HSE06+D3 gives CdI2-type HfS2 (+1% uniaxial strain along [0001]) a cell parameter a of 3.615 angstrom, a lattice constant c of 6.083 angstrom, a calculated density of 5.851 g/cm^3, a ⟨dNN⟩ of 2.533 angstrom, a smallest first-neighbour distance of sulfur of 2.533 angstrom and a d_max from S to its first coordination shell of 2.533 angstrom. Experimentally, unstrained HfS2 (CdI2 type, P-3m1) has a = 3.632 Å. Experimentally, unstrained HfS2 (hexagonal, P-3m1) has a density of 6.03 g/cm³ (theoretical density).
PBEsol gives Co3AgCu3 [I4mm] a cell parameter a of 2.568 angstrom, a lattice constant c of 24.92 angstrom, a calculated density of 9.609 g/cm^3 and a ⟨dNN⟩ of 2.478 angstrom.
HSE06+D3 gives C14H12Br4 [P-1] (at 0.5 GPa) a cell parameter a of 6.588 angstrom, a b of 7.118 angstrom, a lattice constant c of 8.723 angstrom, a calculated density of 2.287 g/cm^3, a ⟨dNN⟩ of 1.263 angstrom and a smallest first-neighbour distance of hydrogen of 1.084 angstrom. Experiment gives C14H12Br4 (P-1) a = 6.614, b = 7.177, c = 8.776 Å (single crystal, 100 K, single-crystal X-ray diffraction, on the paper's own axes).
HSE06+D3 predicts that orthorhombic C10H4F2O2S [Pnma] (at 1.5 GPa) has a cell parameter a of 19.66 angstrom, a b of 11.23 angstrom, a lattice constant c of 3.577 angstrom, a calculated density of 1.902 g/cm^3, a ⟨dNN⟩ of 1.257 angstrom and a smallest first-neighbour distance of fluorine of 1.348 angstrom. When C10H4F2O2S (Pnma) is measured, a = 19.837 Å (single crystal, 120 K, single-crystal X-ray diffraction, on the paper's own axes).
r2SCAN gives orthorhombic SnGe2SiO8 [Cmmm] a cell parameter a of 6.218 angstrom, a b of 6.336 angstrom, a lattice constant c of 5.847 angstrom, a calculated density of 6.056 g/cm^3, a ⟨dNN⟩ of 1.857 angstrom and a smallest first-neighbour distance of germanium of 1.899 angstrom.
PBEsol predicts that tetragonal AgCrTeF2 [P4/mmm] (spins parallel) has a cell parameter a of 3.909 angstrom, a lattice constant c of 5.715 angstrom, a calculated density of 6.188 g/cm^3 and a ⟨dNN⟩ of 2.278 angstrom.
r2SCAN gives triclinic ordered Hf3Te0.75S0.25 [P1] (+2.4% biaxial strain in the (001) plane) a cell parameter a of 5.603 angstrom, a b of 8.501 angstrom, a lattice constant c of 8.228 angstrom, a calculated density of 12.12 g/cm^3, a ⟨dNN⟩ of 2.809 angstrom and a smallest first-neighbour distance of hafnium of 2.654 angstrom.
r2SCAN+D3(BJ) predicts that trigonal VTaCSe2 [P3m1] has a cell parameter a of 3.225 angstrom, a lattice constant c of 8.868 angstrom, a calculated density of 8.356 g/cm^3 and a ⟨dNN⟩ of 2.310 angstrom.
r2SCAN predicts that monoclinic V2MoO8 [C2/m] has a cell parameter a of 19.19 angstrom, a b of 3.710 angstrom, a lattice constant c of 3.857 angstrom, a calculated density of 3.941 g/cm^3, a ⟨dNN⟩ of 1.761 angstrom and a ∠(a, c) of the conventional cell of 90.21 degrees.
PBEsol gives Fe6PtPdNi2 [P4mm] (-4.5% biaxial strain in the (001) plane) a cell parameter a of 2.530 angstrom, a lattice constant c of 18.43 angstrom, a calculated density of 10.61 g/cm^3, a ⟨dNN⟩ of 2.499 angstrom, a smallest first-neighbour distance of nickel of 2.471 angstrom and a d_max from Ni to its first coordination shell of 2.530 angstrom.
HSE06+D3 predicts that C8H20AuF6N4P [C2/m] has a cell parameter a of 12.26 angstrom, a b of 7.152 angstrom, a lattice constant c of 8.571 angstrom, a calculated density of 2.299 g/cm^3, a ⟨dNN⟩ of 1.221 angstrom and a ∠(a, c) of the conventional cell of 98.54 degrees. In the lab, it shows a = 12.255, b = 7.216, c = 8.599 Å (single crystal, 90 K, single-crystal X-ray diffraction, on the paper's own axes).
r2SCAN gives orthorhombic ScRh4Ga3 [Pmmm] a cell parameter a of 3.175 angstrom, a b of 4.237 angstrom, a lattice constant c of 8.454 angstrom, a calculated density of 9.722 g/cm^3 and a ⟨dNN⟩ of 2.617 angstrom.
PBEsol gives rhombohedral Y3MoO6 [R-3] (remark: doubtful: a missing or small moment may come from starting with too little spin, or none) a cell parameter a of 9.742 angstrom, a lattice constant c of 9.410 angstrom, a calculated density of 5.908 g/cm^3 and a ⟨dNN⟩ of 2.114 angstrom.
HSE06+D3 gives trigonal Li2TeCl6 [P-31m] (+1.5% uniaxial strain along [1-100]) a cell parameter a of 6.481 angstrom, a lattice constant c of 6.041 angstrom, a calculated density of 2.702 g/cm^3, a ⟨dNN⟩ of 2.542 angstrom, a smallest first-neighbour distance of lithium of 2.555 angstrom and a d_max from Li to its first coordination shell of 2.591 angstrom.
r2SCAN predicts that brookite TiO2 (-1.5% biaxial strain in the (001) plane) has a cell parameter a of 5.073 angstrom, a b of 9.057 angstrom, a lattice constant c of 5.540 angstrom, a calculated density of 4.168 g/cm^3, a ⟨dNN⟩ of 1.878 angstrom and a smallest first-neighbour distance of titanium of 1.865 angstrom. As measured, TiO2 (Pbca) has a = 5.145, b = 9.184, c = 5.447 Å (diffraction, on the paper's own axes). As measured, unstrained TiO2 (brookite, Pbca) has a density of 4.17 g/cm³ (given as relative density).
r2SCAN predicts that orthorhombic Zr2WRu3Si3 [Amm2] has a cell parameter a of 3.733 angstrom, a b of 10.97 angstrom, a lattice constant c of 6.669 angstrom, a calculated density of 9.161 g/cm^3, a ⟨dNN⟩ of 2.528 angstrom and a smallest first-neighbour distance of silicon of 2.396 angstrom.
r2SCAN gives MgTiRh4Zn2 [P4/mmm] (P4/mmm order with 33% unlike pairs) a cell parameter a of 4.301 angstrom, a lattice constant c of 5.989 angstrom, a calculated density of 9.213 g/cm^3 and a ⟨dNN⟩ of 2.612 angstrom.
HSE06 predicts that monoclinic ordered Al1.5Ga0.5Se3 [Cm] has a cell parameter a of 13.18 angstrom, a b of 7.084 angstrom, a lattice constant c of 7.108 angstrom, a calculated density of 3.703 g/cm^3, a ⟨dNN⟩ of 2.371 angstrom and a ∠(a, c) of the conventional cell of 122.4 degrees.
PBEsol gives trigonal Mn2RuC6N6 [P-31m] a cell parameter a of 5.896 angstrom, a lattice constant c of 6.785 angstrom, a calculated density of 2.983 g/cm^3 and a ⟨dNN⟩ of 1.374 angstrom.
r2SCAN gives cubic NbRhCoCu [F-43m] a cell parameter a of 5.968 angstrom, a calculated density of 9.945 g/cm^3 and a ⟨dNN⟩ of 2.584 angstrom.
r2SCAN predicts that tetragonal ScZrTaO6 [P42nm] has a cell parameter a of 4.806 angstrom, a lattice constant c of 9.537 angstrom, a calculated density of 6.227 g/cm^3, a ⟨dNN⟩ of 2.018 angstrom, a smallest first-neighbour distance of zirconium of 2.094 angstrom and a d_max from Zr to its first coordination shell of 2.117 angstrom.
HSE06+D3 predicts that hexagonal BI3 [P63/m] (at 2 GPa) has a cell parameter a of 6.748 angstrom, a lattice constant c of 6.878 angstrom, a calculated density of 4.794 g/cm^3, a ⟨dNN⟩ of 2.101 angstrom, a smallest first-neighbour distance of iodine of 2.101 angstrom and a d_max from I to its first coordination shell of 2.101 angstrom. Measurements on BI3 (P63/m) at ambient pressure find a density of 3.96 g/cm³ (298 K). Measurements on BI3 (hexagonal, P63/m) at ambient pressure find a = 7, c = 7.46 Å (powder, Debye-Scherrer X-ray diffraction).
HSE06 gives rhombohedral Ba2BiTaO6 [R-3] a cell parameter a of 6.080 angstrom, a lattice constant c of 14.70 angstrom, a calculated density of 8.051 g/cm^3 and a ⟨dNN⟩ of 2.172 angstrom.
r2SCAN gives orthorhombic Nb5Pb [Cmmm] (-1% biaxial strain in the (010) plane) a cell parameter a of 4.631 angstrom, a b of 13.97 angstrom, a lattice constant c of 3.463 angstrom, a calculated density of 9.955 g/cm^3, a ⟨dNN⟩ of 2.848 angstrom and a smallest first-neighbour distance of lead of 2.891 angstrom.